[SevenNet-0+D3(BJ) (machine-learned potential)] B1 LiCl: volume = 16.1 Å^3/atom; vs observed: volume 17.00 Å³/atom (diffraction)
[GFN1-xTB (tight binding)] cubic Sn7Ge (space group P-43m, #215): volume = 32.7 Å^3/atom
[PET-OMat-S (machine-learned potential)] orthorhombic SnCoSc (space group Fmmm, #69): volume = 18.0 Å^3/atom
[MACE-MPA-0 (machine-learned potential)] HfSn2GeSi2N8 (space group Pm): volume = 13.7 Å^3/atom
[MACE-MPA-0 (machine-learned potential)] LuGaO3 (space group R3c): volume = 11.6 Å^3/atom
[SevenNet-l3i5 (machine-learned potential)] monoclinic Nb4As3P (space group C2, #5): volume = 17.5 Å^3/atom
[DFT (r2SCAN)] rhombohedral CdMgS2 (space group R3m, #160): volume = 24.0 Å^3/atom
[DFT-PBEsol] rhombohedral Al3GaZnMgO8 (space group R3m, #160): volume = 9.7 Å^3/atom
[PET-MAD-S 1.6+D3(BJ) (machine-learned potential)] trigonal Se (space group P3_121, #152) (remark: doubtful: it relaxed to a cell whose proportions differ from the given one's by over 8%): volume = 27.6 Å^3/atom; vs observed: volume 26.10 Å³/atom (diffraction)
[PET-OMAD-S (machine-learned potential)] LiGaSe2 (space group R3m): volume = 22.9 Å^3/atom; vs observed: LiGaSe2 (Pna21): volume 22.98 Å³/atom (diffraction)
[MACE-MPA-0 (machine-learned potential)] tetragonal Al2NiRu (space group P4/mmm, #123): volume = 12.9 Å^3/atom
[PBE+D3(BJ)] monoclinic ZrHfSe6 (space group Pm, #6): volume = 22.8 Å^3/atom